Computed values

Tl₂ZrF₆ (P3̄m1), +3% biaxial strain in the (0001) plane, other dimensions held / HSE06 / calculated minimum direct energy gap: 6.349 eV
Cd₃Te₂Se (Cm) / HSE06 / E_form: -0.64 eV/atom
InAl₂Sb₃ (I4̄m2) / AK13 / calculated minimum direct energy gap: 1.573 eV
BaSrAl₄ (Imm2) / PBEsol / lowest zone-centre optic mode frequency (negative when imaginary): 88.63 1/cm / λ_ep: 0.141 / electron mean free path (EMFP) at room temperature: 19.27 nm
tetragonal PbTiO3 (P4mm) / HSE06 / calculated minimum direct energy gap: 3.986 eV
ZrSiC₂ (Cm) / PET-OMAD-S (machine-learned potential) / G_H: 62.48 GPa / Young's modulus (Voigt–Reuss–Hill average): 166.4 GPa / isotropic Poisson ratio (VRH): 0.332 / isotropic aggregate V_P: 7.143 km/s / polycrystalline transverse sound velocity: 3.583 km/s / Debye temperature derived from elastic moduli: 519.3 K
BaCu₂Al (P6₃/mmc) / HSE06 (remark: without LO-TO splitting) / highest-frequency Γ mode without LO–TO splitting: 291 1/cm
BaZrO₃ (P6₃/mmc) / r2SCAN+rVV10 / V/N: 15.3 Å3/atom; vs experiment: BaZrO3 (Pm-3m): volume = 14.73 Å³/atom (diffraction)
YScIrZn (F4̄3m) / LAK / V/N: 20.0 Å3/atom
In₅GaAl₂O₁₂ (P1) / MACE-MPA-0 (machine-learned potential) / E_form: -2.09 eV/atom
LiMg₂NS (P4/mmm) / PBEsol / E_form: -1.04 eV/atom
FrRbAg₂TeSe (C2/m) / SG4 (remark: doubtful: the gap is so narrow that the bands may be inverted) / directionally averaged hole effective mass (harmonic mean): 0.075 m_0
Cu3Au-type Mn₃Ge, -2.4% uniaxial strain along [001] / CHGNet 0.3.0 (machine-learned potential) / lowest zone-centre optic mode frequency (negative when imaginary): -76.52 1/cm
KRhSe2 (R-3m) / r2SCAN / V/N: 22.9 Å3/atom
ZrNbV₄ (F4̄3m), +1% uniaxial strain along [111], other dimensions held / PBEsol / electronic DOS in a window of about ±0.2 eV centered on the Fermi energy: 1.748 states/eV per atom / strain energy: 1.034 meV atom⁻¹ / stress along the uniaxial loading direction (positive for tension): 1.845 GPa
CN₂OS₂ (P2₁2₁2₁), at 1 GPa / r2SCAN+D3(BJ) (remark: without LO-TO splitting) / highest-frequency Γ mode without LO–TO splitting: 2221 1/cm
VWRhPt (Pmmm) / mBEEF / electronic DOS in a window of about ±0.2 eV centered on the Fermi energy: 0.495 states/eV per atom / average v_F: 6.200 10⁵ m/s
Ta₂WC₂Si (I4mm) / HSE06 / electronic DOS in a window of about ±0.2 eV centered on the Fermi energy: 0.315 states/eV per atom
K₃AlGa₂O₆ (C2/m) / PBEsol / E_form: -1.99 eV/atom
tolovkite (IrSbS) (P213) / PBEsol / G_H: 95.16 GPa / Young's modulus (Voigt–Reuss–Hill average): 238.7 GPa / c11: 324.2 GPa / c12: 80.76 GPa / c44: 80.65 GPa
Ir₆Zn₃ZrAl₂ (Immm), +0.75% biaxial strain in the (100) plane / r2SCAN (remark: without LO-TO splitting) / highest-frequency Γ mode without LO–TO splitting: 317 1/cm
KNa2VO4 (I-42m) / r2SCAN+D3(BJ) / static dielectric constant ε_0: 6.7
TiNiCuAl (F4̄3m) / optB86b-vdW / bulk modulus B_0: 156 GPa
ThCr2Si2-type GdIr₂Si₂, +2% biaxial strain in the (001) plane, other dimensions held / r2SCAN / electronic DOS in a window of about ±0.4 eV centered on the Fermi energy: 0.312 states/eV per atom / highest zone-center phonon frequency of the computed cell: 451.1 1/cm / highest spin magnetic moment among all atomic sites: 7.155 Bohr magnetons / strain energy: 18.74 meV atom⁻¹ / mean in-plane normal stress in the tension-positive convention: 8.585 GPa
Al2TeSe4 (I4/m), -3% uniaxial strain along [110], other dimensions held / r2SCAN (remark: without LO-TO splitting) / highest-frequency Γ mode without LO–TO splitting: 418 1/cm
KCaSb (P63/mmc) / r2SCAN / V/N: 32.1 Å3/atom
PbAg2Se2 (P-3m1) / PBEsol / bulk modulus B_0: 62 GPa
RbTaF₆ (Fm3̄m), +3% uniaxial strain along [111] / vdW-DF-C09 / calculated minimum direct energy gap: 6.578 eV
BeCdSeTe (Pmm2), +0.5% uniaxial strain along [001] / PBEsol0 / calculated minimum direct energy gap: 2.391 eV
InAl₃Sb₂As₂ (Cm), -1.6% biaxial strain in the (010) plane / PET-MAD-S 1.6+D3(BJ) (machine-learned potential) (remark: without LO-TO splitting) / highest-frequency Γ mode without LO–TO splitting: 373 1/cm
CdIn₂SnAs₄ (I4̄2m) / HSE06 / calculated electronic band gap: 0.32 eV
Zr₅NbC₂N₄ (Amm2) / HSE06 (remark: doubtful: it includes the strain energy of another functional's geometry) / E_form: -1.04 eV/atom